According to HSE03, trigonal In2AlAs3 (P3m1, trigonal) (-1% uniaxial strain along [1-100]) has a theoretical energy band gap of 0.86 eV. At the revPBE+D3(BJ) level, tetragonal SrAuSi3 (I4mm, tetragonal) (+2.25% biaxial strain in the (001) plane) shows a theoretical energy band gap of 0.00 eV. In experiments on unstrained SrAuSi3 (I4mm), the band gap is 0 eV (a metal, no gap). According to DFT (PBEsol), tetragonal TlGaBi2 (P4/mmm, tetragonal) (-0.8% uniaxial strain along [100]) has a theoretical energy band gap of 0.00 eV. At the PBE0 level, monoclinic YScSi2O7 (C2, monoclinic) (+3% biaxial strain in the (010) plane) shows a theoretical energy band gap of 7.29 eV. At the GW (G0W0 from PBE) level, cubic Sn3As4 (P-43m, cubic) shows a theoretical energy band gap of 0.71 eV. At the DFT (r2SCAN) level, W4S3Se5 (P3m1) (P3m1 order with 10% unlike pairs) shows a theoretical energy band gap of 0.87 eV. At the DFT (PBEsol) level, Cd7SSe3Te3 (Cm) shows a theoretical energy band gap of 0.00 eV. According to HSE06@PBE, monoclinic ordered Si0.5Ge2.5N4 (Pm, monoclinic) (+0.8% biaxial strain in the (001) plane) has a theoretical energy band gap of 3.92 eV. At the DFT (PBEsol) level, monoclinic ordered Ge0.25Si0.75O2 (C2, monoclinic) shows a theoretical energy band gap of 4.64 eV. At the WC level, β-TeO3 (-4.5% biaxial strain in the (0001) plane, other dimensions held) shows a theoretical energy band gap of 1.62 eV. In experiments on unstrained TeO3 (VF3-type rhombohedral (phase I, beta-TeO3), R-3c), the band gap is 3.25 eV (powder). At the GW (G0W0 from PBE) level, cubic Mg2OsH6 (Fm-3m, cubic) shows a theoretical energy band gap of 4.67 eV. At the PBE0 level, cubic K2SeBr6 (Fm-3m, cubic) shows a theoretical energy band gap of 3.12 eV. According to DFT (r2SCAN), tetragonal ordered Ba0.25Sr0.25Ca0.5TiO3 (I4/mmm, tetragonal) (+3% biaxial strain in the (001) plane) has a theoretical energy band gap of 2.11 eV. According to HSE06@PBE, InGaP2 (Pmn21) (+2% uniaxial strain along [100], other dimensions held) has a theoretical energy band gap of 1.74 eV. Experimentally, unstrained InGaP2 (phase not stated) has a band gap of 1.8 eV. At the PBE+D3 level, trigonal InGa5NAs5 (P3m1, trigonal) shows a theoretical energy band gap of 0.00 eV. At the DFT (PBEsol) level, tetragonal SrFeCO2 (P4/mmm, tetragonal) (+1.5% uniaxial strain along [001]) shows a theoretical energy band gap of 0.00 eV. At the HSE06@PBE level, tetragonal Cs3ZnCl5 (I4/mcm, tetragonal) (+1.5% uniaxial strain along [100], other dimensions held) shows a theoretical energy band gap of 5.83 eV. At the DFT (PBE) level, monoclinic ordered Hf0.5Zr0.25Ti0.25N (P2/m, monoclinic) (-1.5% biaxial strain in the (001) plane, other dimensions held) shows a theoretical energy band gap of 0.00 eV. According to hybrid DFT (HSE06), AuLi2AsTe4 (P-42m) has a theoretical energy band gap of 0.00 eV. According to GW (G0W0 from PBE), CsNaHI (P4mm) has a theoretical energy band gap of 5.06 eV. At the AM05 level, CdHgZnS3 (Imm2) shows a theoretical energy band gap of 0.89 eV. According to DFT (PBE), cubic BaCd3S4 (Pm-3m, cubic) has a theoretical energy band gap of 0.00 eV. According to PBEsol+D3, Al4TeSe2S (P3m1) has a theoretical energy band gap of 0.37 eV. According to DFT-LDA, hexagonal AsS (P6_3mc, hexagonal) has a theoretical energy band gap of 0.00 eV. As measured, AsS (realgar, P21/c) has a band gap of 2.5 eV.